Calculated properties

* hexagonal Al₄Ge₂Sc₃ in P-62m: SevenNet-l3i5 (machine-learned potential) average volume per atom 18.1 Å3/atom
* tetragonal AgCuIr in P4/nmm: r2SCAN meta-GGA basal-plane resistivity due to electron-phonon scattering at room temperature 15.52 μΩ-cm, ρph(300 K) along c 55.77 μΩ-cm, EPC constant λ 0.507, electron mean free path λ (300 K) 4.805 nm
* trigonal Ag₂FrRbTe₂ in P-3m1: HLE16 calculated minimum direct band gap 1.676 eV
* CsCl-type MnRh: LAK (remark: not the ground state) net magnetization 0.00 μB per atom
* γ-Si3N4 in Fd-3m, +3% biaxial strain in the (111) plane, other dimensions held: HSE06 hybrid DFT calculated minimum direct band gap 4.084 eV, total energy per atom referenced to zero strain 38.63 meV/atom, mean in-plane normal stress in the tension-positive convention 23.57 GPa [experimental value: unstrained Si3N4 (cubic spinel, Fd-3m): band gap = 4.8 eV (powder, soft X-ray absorption and emission spectroscopy)]
* rhombohedral Br₆GaNb in R-3: optB88-vdW formation enthalpy -1.12 eV atom⁻¹
* tetragonal ordered Mg₀.₆Zn₀.₄Se in I-4m2, uniaxial strain ε = +1% along [110]: r2SCAN meta-GGA total energy per atom referenced to zero strain 0.278 meV/atom, applied uniaxial stress (σ > 0 for tension) 0.364 GPa
* tetragonal AsB₂P in P-4m2, (1,1) superlattice: GFN1-xTB (tight binding) average volume per atom 12.5 Å3/atom
* BaLu2O3 in P-3m1: r2SCAN meta-GGA (remark: without LO-TO splitting) ω_max(Γ) 427 cm^-1
* Y2LaInO in P4/mmm: r²SCAN+D3(BJ)-ATM electronic DOS in a window of about ±0.2 eV centered on the Fermi energy 0.617 states/eV per atom
* cubic CuHfPdY in F-43m: r2SCAN meta-GGA formation enthalpy -0.37 eV atom⁻¹
* tetragonal Al₃Mn₂Os in P4/mmm: GGA-PBEsol D_calc 8.169 g/cm3, average nearest-neighbor distance 2.545 angstrom, length of lattice vector a 3.001 angstrom, length of lattice vector c 8.598 angstrom, average distance from the Os site to its 8 nearest neighbors 2.562 angstrom
* rhombohedral Ba₂OS in R-3m: r2SCAN meta-GGA (remark: without LO-TO splitting) ω_max(Γ) 296 cm^-1
* InAlSe2 in Cm: GGA-PBEsol average volume per atom 25.8 Å3/atom
* rhombohedral CoCu₃Ni₂Sn₆ in R-3: r2SCAN meta-GGA calculated band gap Eg 0.00 eV
* orthorhombic ordered Mg₀.₂₅Zn₀.₇₅O in Cmmm, uniaxial strain ε = -0.8% along [100]: r2SCAN meta-GGA total energy per atom referenced to zero strain 0.424 meV/atom, applied uniaxial stress (σ > 0 for tension) -1.790 GPa
* tetragonal Co₃Ni₂ in I4/mmm: r2SCAN meta-GGA lowest optical phonon frequency at Γ (imaginary shown as negative) 177.3 cm^-1
* As4O7 in P-1: MACE-MPA-0+D3(BJ) (machine-learned potential) B0 34 GPa
* Hg4SiGe3 in Pmm2: GGA-PBEsol (remark: without LO-TO splitting) ω_max(Γ) 375 cm^-1
* triclinic C₃Ge₄Si₃Sn₂ in P1: r2SCAN meta-GGA electronic DOS in a window of about ±0.4 eV centered on the Fermi energy 0.108 states/eV per atom, highest phonon frequency at q = 0 for the cell used in the calculation 610.0 cm^-1, enthalpy of mixing ΔH_mix from the R3m end members Ge₂SiC and Sn₂SiC 22.65 meV/atom
* RhNiZn2 in P4/mmm: HSE06 hybrid DFT average volume per atom 12.7 Å3/atom
* orthorhombic CHf₂N₂V in Imm2, constrained to the Hf₂TiCN₂ lattice: r2SCAN meta-GGA electronic DOS in a window of about ±0.2 eV centered on the Fermi energy 0.497 states/eV per atom, Drude plasma energy ħω_p averaged over directions 4.500 eV, ⟨ρλ⟩ (orientational average) 10.69 10⁻¹⁶ Ω m²
* SnZnSe2 in R3m: rVV10 B0 28 GPa
* gray antimony (Sb), -0.5% (11-20) biaxial strain: r2SCAN meta-GGA average volume per atom 31.4 Å3/atom [experimental value: unstrained Sb (R-3m): volume = 30.20 Å³/atom (diffraction)]